{"formula": "Hf2Si (dihafnium silicide)", "sg": "I4/mcm", "case": "(110) facet", "xc": "PBEsol", "surface energy γ [J/m²]": 2.68}
{"formula": "Cu2CdSiSe4", "sg": "Pmn21", "xc": "r²SCAN+rVV10, quasi-harmonic to first order", "αV/3 at 300 K (r2SCAN) [×10⁻⁶ K⁻¹]": 9.1, "r2SCAN average linear TEC in the range 300–1000 K [×10⁻⁶ K⁻¹]": 9.7, "average Grüneisen parameter at 300 K (r2SCAN)": 1.07, "r2SCAN thermal pressure coefficient at 300 K [MPa/K]": 1.87}
{"formula": "Zn2Sc2O5", "sg": "R3m", "xc": "TASK", "calculated Eg,dir^TASK − Eg,fund^TASK [eV]": 0.38}
{"formula": "rhabdophane-type samarium phosphate", "sg": "P6_422", "xc": "the Hubbard-I limit (on PBEsol, with multiplets scaled to measurement)", "f-ion valence in the Hubbard-I approximation": 3, "energy to transfer an electron from the valence band to the f shell (Hubbard-I) [eV]": 4.5}
{"formula": "2H-barium nickelate", "sg": "P6_3/mmc", "case": "(10-10) facet, slab: large", "xc": "RPBE", "E_ads(H) from RPBE [eV]": -0.73}
{"formula": "Dy5Hf3N8", "sg": "R-3m", "case": "(01-12) facet", "xc": "r2SCAN", "hydrogen adsorption energy calculated with the r²SCAN functional [eV]": -0.39}
{"formula": "SrNiGe", "sg": "Pnma", "case": "(100) facet, nonmagnetic calculation", "xc": "r2SCAN", "electron work function [eV]": 3.03}
{"formula": "Ni8Ir2Ge", "sg": "C2/m", "xc": "r2SCAN", "incompressibility [GPa]": 233}